Calculated properties

With PBEsol, we obtain for LiNaS$_2$ (P6$_3$/mmc, #194) (+0.8% uniaxial strain parallel to [1$\bar{1}$00]) a mean electron mass of 0.37 m_e.

With TPSS, we obtain for HfTeF$_2$ (P4/mmm, #123) a volume of 24 Å³/atom.

Experimentally, unstrained SrRuO3 (phase not stated) has a band gap of 0 eV (metallic, no gap). Calculations on tetragonal perovskite SRO (I4/mcm, #140) (+0.5% (110) biaxial strain) with PBEsol yield a theoretical band gap of 0.0 eV.

With r2SCAN, we obtain for L12 PtNi3 (Pm-3m) a volume of 12 Å³/atom.

When PtSi (Pnma) is measured, the formation enthalpy is -120 kJ/mol, or -0.62 eV/atom (298.15 K). With PBE, we obtain for PtSi (F-43m) an energy of formation of -0.4 eV/atom.

With PBE, we obtain for silver aluminium telluride (AgAlTe$_2$) (R$\bar{3}$m, #166) (remark: without LO-TO splitting) a top optical phonon of 261 cm-1.

With r2SCAN, we obtain for WHfO$_5$ (Pmma, #51) a volume of 13 Å³/atom.

Calculations on Li$_2$PNbS$_6$ (R3, #146) (+2% uniaxial strain parallel to [1$\bar{1}$00]) with PBE+D3(BJ) yield a mean electron mass of 1.40 m_e.

With WC, we obtain for rock-salt hafnium mononitride (Fm$\bar{3}$m, #225) a density of states within about 0.2 eV of the Fermi level of 0.312 states/eV per atom and a mean Fermi velocity of 10.75 10⁵ m/s.

Calculations on AlInAsSb (P3m1, #156) (+0.5% uniaxial strain parallel to [11$\bar{2}$0]) with PBEsol yield a lowest optical phonon at the zone centre (negative if imaginary) of 31.34 cm⁻¹.

Calculations on PbInSi (P6$_3$/mmc, #194) (at p = 0.5 GPa) with PBEsol yield a volume of 24 Å³/atom.

With PBEsol, we obtain for Sn$_3$CuO$_4$ (P4/mmm, #123) a density of states within about 0.2 eV of the Fermi level of 0.504 states/eV per atom and a largest spin moment on one atom of 0.000 μB.